{"compound": "trigonal ordered Ta0.5Nb0.5N", "space_group": "No. 156", "method": "DFT (PBEsol)", "electronic density of states near the Fermi level (within about 0.2 eV) [states/eV per atom]": 0.253, "average vF [10⁵ m/s]": 3.267}
{"compound": "GaN", "space_group": "R-3m", "method": "DFT (PBEsol)", "lowest zone-center optical phonon frequency (negative if imaginary) [cm^-1]": 106.6}
{"compound": "hexagonal zirconium molybdenum nitride ZrMoN2", "space_group": "No. 187", "system": "(0001) biaxial strain, ε = +0.5%", "method": "PET-OMAD-S (machine-learned potential)", "total energy per atom referenced to zero strain [meV/atom]": 0.673, "⟨σ∥⟩ (tension positive) [GPa]": 2.002}
{"compound": "monoclinic ordered TiSi0.75Ge0.25", "space_group": "No. 10", "system": "(001) biaxial strain, ε = -0.5%", "method": "PET-OMat-S (machine-learned potential)", "total energy per atom referenced to zero strain [meV/atom]": 0.369, "⟨σ∥⟩ (tension positive) [GPa]": -0.792}
{"compound": "BN", "system": "sheet", "method": "revPBE+D3", "conduction band minimum below the vacuum level [eV]": 1.13}
{"compound": "rock-salt neodymium monotelluride", "method": "r2SCAN meta-GGA", "remark": "without LO-TO splitting", "highest Γ-point phonon frequency [cm^-1]": 141}
{"compound": "monoclinic Co-Al compound CoAl7", "space_group": "No. 10", "method": "r2SCAN meta-GGA", "electronic density of states near the Fermi level (within about 0.2 eV) [states/eV per atom]": 0.434}
{"compound": "CsSnClI2", "space_group": "P4/mmm", "method": "DFT (PBE)", "electron band mass [m_0]": 0.11}
{"compound": "Hg4SSeTe2", "space_group": "P3m1", "method": "MACE-MPA-0 (machine-learned potential)", "Voigt–Reuss–Hill shear modulus [GPa]": 13.74, "polycrystalline Young's modulus (Hill) [GPa]": 36.78, "elastic stiffness c11 [GPa]": 58.23, "elastic stiffness c12 [GPa]": 32.89, "elastic stiffness c13 [GPa]": 23.78, "elastic stiffness c33 [GPa]": 64.51}
{"compound": "hexagonal close-packed lutecium", "experimental value": "density 9.84 g/cm³ (hexagonal, 298 K), a = 3.505, c = 5.549 Å (α, hP2, 298 K)", "method": "DFT (PBE)", "crystal density [g/cm3]": 9.968, "mean nearest-neighbour distance [Å]": 3.404, "unit cell dimension a [Å]": 3.507, "c-axis lattice parameter [Å]": 5.474, "avg. NN distance at the Lu site (12 neighbors) [Å]": 3.456}
{"compound": "tetragonal gadolinium gold antimonide GdAuSb2", "space_group": "No. 129", "method": "DFT (PBE)", "magnetic moment per atom [μ_B/atom]": 1.76}
{"compound": "HfWTi2O8", "space_group": "Pm", "system": "+0.5% biaxial strain in the (001) plane", "method": "vdW-DF-C09", "volume [Å³ per atom]": 11.2}
{"compound": "hexagonal Na-Ag-Sn compound Na2AgSn", "space_group": "No. 194", "system": "uniaxial [0001] strain of +0.75%", "method": "DFT (PBEsol)", "theoretical Eg [eV]": 0.00}
{"compound": "cubic plumbic iodide (PbI4)", "space_group": "No. 215", "method": "LDA (VWN)", "theoretical Eg [eV]": 0.00}
{"compound": "Co8Si3Ge", "space_group": "Pm", "system": "spins alternating (010) planes", "method": "DFT (PBE)", "theoretical Eg [eV]": 0.00}
{"compound": "chalcopyrite zinc germanium diarsenide", "experimental value": "volume 22.40 Å³/atom (diffraction)", "method": "DFT (PBE)", "volume [Å³ per atom]": 23.5}